Computed values

monoclinic InAl3P2Sb2 in Cm, (001) biaxial strain, ε = +1% by r2SCAN+SOC => theoretical band-gap energy 1.23 eV
trigonal AlB2P3 in P3m1, -0.75% strain applied along the [0001] axis by HSEsol => theoretical band-gap energy 0.83 eV
tetragonal Zn3Ga in I4/mmm by DFT (PBEsol) => theoretical band-gap energy 0.00 eV
cubic Na2PbZnF6 in Fm-3m by DFT (PBEsol) => theoretical band-gap energy 3.11 eV
tetragonal CuZn2InS4 in I-42m, fixed CuZn2GaS4 cell by AM05 => theoretical band-gap energy 1.12 eV
tetragonal TiIrCu2 in P4/mmm by HSE12s => theoretical band-gap energy 0.00 eV
hexagonal ScAlCO in P63mc, uniaxial [1-100] strain of +1.6%, laterally clamped by HSE06 hybrid DFT => theoretical band-gap energy 2.14 eV
tetragonal ZrNbSe4 in I-4m2 by DFT (PBEsol) => theoretical band-gap energy 0.00 eV
orthorhombic Pt2Ni2CuRu3 in Fmmm, (001) biaxial strain, ε = -1% by HSE06 hybrid DFT => theoretical band-gap energy 0.00 eV
tetragonal HfCuNi in I4mm, fixed HfPdNi cell by DFT (PBEsol) => theoretical band-gap energy 0.00 eV
trigonal Cd2Hg3Zn3Se8 in P3m1 by B1WC => theoretical band-gap energy 0.65 eV
TiW2N3 in P63mc by HSE06 hybrid DFT => theoretical band-gap energy 0.00 eV
trigonal PtSi4C4Sn in P3m1, (11-20) plane strained biaxially by +1.5%, remaining dimensions unchanged by HSE12s+SOC => theoretical band-gap energy 0.00 eV
wurtzite zinc sulfide, uniaxial [11-20] strain of +2.4%, laterally clamped by HSE06 hybrid DFT => theoretical band-gap energy 3.17 eV [experimental value: unstrained ZnS (2H, P63mc): band gap = 3.91 eV (2 K, gap at Gamma)]
monoclinic Ge2Zn3O5 in Cm by evGW@r2SCAN => theoretical band-gap energy 4.06 eV
Cd2Sn2As2BiSb in C2, +2.4% uniaxial strain along [100] by DFT-LDA => theoretical band-gap energy 0.00 eV
orthorhombic V9Ti2Re in Cmmm by OFR2 => theoretical band-gap energy 0.00 eV
hexagonal scandium monosulfide (ScS) in P63/mmc by HSE06 hybrid DFT => theoretical band-gap energy 0.00 eV [experimental value: ScS (Fm-3m): band gap = 0 eV (metallic, no gap)]
epsilon-Ti2N in P42/mnm by rSCAN => theoretical band-gap energy 0.00 eV
monoclinic NaLiCdO2 in C2/m, (001) plane strained biaxially by +2.25%, remaining dimensions unchanged by HSEsol => theoretical band-gap energy 2.37 eV
tetragonal MgHf2Au3 in P4/mmm by HSE06 hybrid DFT => theoretical band-gap energy 0.00 eV
orthorhombic B4PAsSb2 in Amm2, (010) biaxial strain, ε = -1.5% by B3LYP (remark: doubtful: the k-points may have missed a band edge, or a crossing of bands) => theoretical band-gap energy 1.84 eV
GeSi7 in R3m by HSE06 hybrid DFT => theoretical band-gap energy 1.11 eV
tetragonal Ti3RhNi2 in P4/mmm by HSE06 hybrid DFT => theoretical band-gap energy 0.00 eV
tetragonal MgCu2HfTe4 in I-42m by optB86b-vdW => theoretical band-gap energy 0.93 eV
orthorhombic lithium metatitanate (Li2TiO3) in Cmmm, fixed Li2ZrO3 cell by HSE06 hybrid DFT => theoretical band-gap energy 3.13 eV
hexagonal CuCdAs in P63mc by HSE06 hybrid DFT => theoretical band-gap energy 0.00 eV
monoclinic W3MoSO7 in Pm by MN15 => theoretical band-gap energy 2.71 eV
BaHfSb2O8 in C2/m, on the lattice of BaHfAs2O8 by HSE06 hybrid DFT => theoretical band-gap energy 4.23 eV
MnSn2 in P4/mmm by HSE06 hybrid DFT (remark: not the ground state) => theoretical band-gap energy 0.00 eV
TiNbCr4 in F-43m by HSE06 hybrid DFT => theoretical band-gap energy 0.00 eV
spinel cadmium indate by DFT-LDA => theoretical band-gap energy 0.93 eV